How well do first-principles methods describe Lu2CoMnO6 (P21/c)?

### Net moment
| source | value | notes |
|---|---|---|
| PBE+U | 0.6 μB/atom | calculated |
| HSE06 | 0.6 μB/atom | calculated |
| r2SCAN | 0.6 μB/atom | calculated |
| r2SCAN+U | 0.6 μB/atom | calculated |
| expt. | 0.6 μB | saturation moment per atom, monoclinic double perovskite, ceramic, in a saturating field, 0.5 K, pulsed-field extraction magnetometry |